Calculated properties

Calculations on CsInSeTe (Fmmm) with RPBE yield a hole effective mass (harmonic mean over directions) of 0.618 mₑ.
With GGA-PBE, we obtain for Dy₂Co₇B₃ (P6/mmm) a cell volume per atom of 11.6 Å³/atom. Experimentally, Dy2Co7B3 (P6/mmm) has a volume of 11.73 Å³/atom (diffraction).
Calculations on CuAl2-type CrSb₂ (I4/mcm) (ISPIN = 1) with LDA yield a density of states within about 0.4 eV of the Fermi energy of 1.120 states/eV per atom.
With GGA-PBE, we obtain for Li₃La (P4/mmm) a calculated E_gap of 0.00 eV.
With HSE06@PBE, we obtain for AlBN2 (P3m1) a calculated lowest direct bandgap of 6.532 eV.
Calculations on Na₂TaAsO₆ (R3̄) with r²SCAN yield a cell volume per atom of 10.5 Å³/atom.
With r²SCAN, we obtain for Cs4CdAsP (R3m) a ρ of 3.777 g/cc, an average nearest-neighbour interatomic distance of 3.132 Å, an a of 6.300 Å, a c-axis length of 28.78 Å and a mean radius of the first coordination shell around the cesium site of 4.024 Å.
Calculations on LuGa2AlO6 (R3) with r²SCAN yield a hole effective mass (harmonic mean over directions) of 2.065 mₑ.
With LDA, we obtain for GaAl3N4 (P-43m) a cell volume per atom of 10.4 Å³/atom.
With GFN1-xTB (tight binding), we obtain for a free-standing 2D crystal of WSe₂ (ε_biax = -0.5% in plane) (remark: doubtful) an effective mass of electrons of 0.49 mₑ.
Calculations on Ta₂AlCN₂ (Pm) with GGA-PBEsol yield a density of states within about 0.2 eV of the Fermi energy of 0.349 states/eV per atom.
With LDA, we obtain for InGaSb₂ (P3m1) a B0 of 50 GPa.